Calculated properties

filled skutterudite PrFe₄P₁₂ by LAK (remark: 4f moments left out) → Fe spin moment 0.18 μB
Mn2Mo3O8 (P63mc) by revPBE → atomic volume 11.8 Å3/atom; vs experimental value: volume 11.48 Å³/atom (293 K, diffraction)